First-principles data

At the vdW-DF-cx level, tungsten dioxide (WO₂) (Pbcn) (remark: doubtful: it includes the strain energy of another functional's geometry) shows a ΔEf of -2.1 eV atom⁻¹. In experiments on WO2 (P21/c), the formation enthalpy is -589.6 kJ/mol, or -2.037 eV/atom (298 K, Kubaschewski thermochemical tables).
According to PET-OMAD-S (machine-learned potential), a (110)-oriented VMo surface (Fd-3m) (8.6 Å thick film) has a surface energy γ of 2.9 J/m^2.
According to r²SCAN+rVV10, a neutral Ti antisite on the Mo site (next to 2 Co, 10 Mo and 2 Ti) in TiMo₆Co (C2/m) (supercell size: 24 atoms, reference: pure elements) (remark: doubtful: it includes the strain energy of another functional's geometry) has a defect formation enthalpy ΔHf of -0.5 eV.
At the PBEsol level, Hf₃Zr₂Mn (Cmmm) (remark: without LO-TO splitting) shows a highest-frequency Γ mode without LO–TO splitting of 247 cm-1.
At the HSE06 level, Cd₅HgSbSe₅ (R3) (near pair) (remark: doubtful: it includes the strain energy of another functional's geometry) shows a pair interaction energy (negative = attractive) of -0.983 eV.
According to PBEsol, PdCu₄Ni₂ (P-1) has a volume of 12 Å3/atom.
According to HISS, Co₂Pd₂Ni₅ (C2/m) (remark: doubtful: the cell isn't fully relaxed) has a volume of 13 Å3/atom.
According to PBEsol, ordered Sn₀.₁₂₅Ge₀.₆₈₇₅Si₀.₁₈₇₅ (Pm) has a ΔEf of 0.0 eV atom⁻¹.
At the N12 level, a (110)-oriented Sc₄Zr surface (I4/m) (15.2 Å thick film) shows a work function Φ of 2.8 eV.
According to r2SCAN, SrNi₂Si₂N (I4/mmm) has a ΔEf of -0.8 eV atom⁻¹.
At the MACE-MPA-0 (machine-learned potential) level, Ag₆SnSO₈ (I4₁/amd) shows an incompressibility of 54 GPa.
According to TM, a (100)-oriented Na₂HgSnSe₄ surface (I-4) (6.7 Å thick film) has an ionisation energy of 5.9 eV.
According to r2SCAN, a (100)-oriented NaLiTe surface (P4/nmm) (6.7 Å thick film) has an electron affinity (EA) of 2.6 eV.
According to TPSS, BeOsSi (I4mm) has an electron band mass of 0.52 m_e.
According to HSE06, a neutral Cd vacancy in K2CdSn (Cmcm) (32-atom cell, from the pure elements) (remark: doubtful: it includes the strain energy of another functional's geometry) has a defect formation enthalpy ΔHf of 1.5 eV.
According to LDA, CaCu₄Al₈ (C2/m) has a D(E) averaged from about 0.4 eV below to about 0.4 eV above EF of 0.243 states/eV per atom.
At the r²SCAN+SOC level, a (11-20)-oriented HfTi₂MoN₄ surface (P-3m1) (7.3 Å thick film) shows a work function Φ of 3.5 eV.
According to r²SCAN+rVV10, a (100)-oriented RaSr₂F₆ surface (I4/mmm) (4.2 Å thick film) has an electron affinity (EA) of 0.8 eV.
At the HSE06 level, a (100)-oriented Ru₅Ir₄ surface (I4/mmm) (4.0 Å thick film) (remark: doubtful: it includes the strain energy of another functional's geometry) shows a surface energy γ of 3.1 J/m^2.
At the LDA level, a (100)-oriented Rb₂CdF₂Cl₂ surface (I4/mmm) (9.1 Å thick film) shows an ionisation energy of 6.2 eV.
According to r2SCAN, a Se substitutional on P in ordered In₀.₂₅Ga₀.₅Al₀.₂₅P (I-4) (1 of 16 replaced) has a substitution energy E_sub of 0.8 eV.
At the SevenNet-l3i5 (machine-learned potential) level, IrNi₃B₂ (C2/m) (remark: doubtful: it relaxed to a cell whose proportions differ from the given one's by over 8%) shows a lowest q = 0 optical phonon frequency ν_opt (minus sign if imaginary) of 55.91 cm-1.
According to r2SCAN, ScNi₈P₂ (C2/m) has a volume of 12 Å3/atom.
At the optB86b-vdW level, a neutral Ge vacancy (site 7 of 11) in ordered Ge₀.₆₈₇₅Si₀.₃₁₂₅ (P3m1) (Si-rich case, periodic cell with 48 atoms) (remark: doubtful: it includes the strain energy of another functional's geometry) shows a defect formation enthalpy ΔHf of 1.5 eV.
At the PBEsol level, a Br substitutional on Se in CuIn₂S₂Se₂ (C2) (1 of 10 replaced) shows a substitution energy E_sub of -0.9 eV.
According to PBEsol, a neutral Se vacancy (next to 1 Ga and 3 Zn) in CuZn₂GaSe₄ (R3m) (calculated in a cell of 32 atoms) has a D(E) averaged from about 0.4 eV below to about 0.4 eV above EF of 0.202 states/eV per atom.
At the HSE12 level, A15-type V₃Ge shows a D(E) averaged from about 0.4 eV below to about 0.4 eV above EF of 0.739 states/eV per atom.
According to LDA, a (110)-oriented Ti₃Sn surface (Cmcm) (15.0 Å thick film) has a D(E) averaged from about 0.2 eV below to about 0.2 eV above EF of 1.316 states/eV per atom.
At the PBEsol level, a (101)-oriented CsRh₂As₂ surface (I4/mmm) (7.7 Å thick film) shows a theoretical electronic band gap of 0.0 eV.
At the HSE06 level, a Ti substitutional on Ge in A15 niobium-germanium (1 of 8 replaced) (remark: doubtful: it includes the strain energy of another functional's geometry) shows a substitution energy E_sub of 0.8 eV.
According to PBEsol, a neutral interstitial He atom in ordered Mg₀.₅Zn₀.₅O (P3m1) (calculated in a cell of 36 atoms) has a theoretical widest band gap in the vicinity of the Fermi level of 1.824 eV and a theoretical electronic gap between occupied and empty levels of 1.824 eV. As measured, Mg0.5Zn0.5O (alloy) has a band gap of 4.5 eV (film, metastable solid solution).
According to PBEsol+DMFT, a (100)-oriented Ni₂Ge₃O₈ surface (C2/m) (4.7 Å thick film) has a maximum PM-phase persistent d-shell moment of 1.891 μB and a largest instantaneous d-shell magnetic moment of 1.925 μB.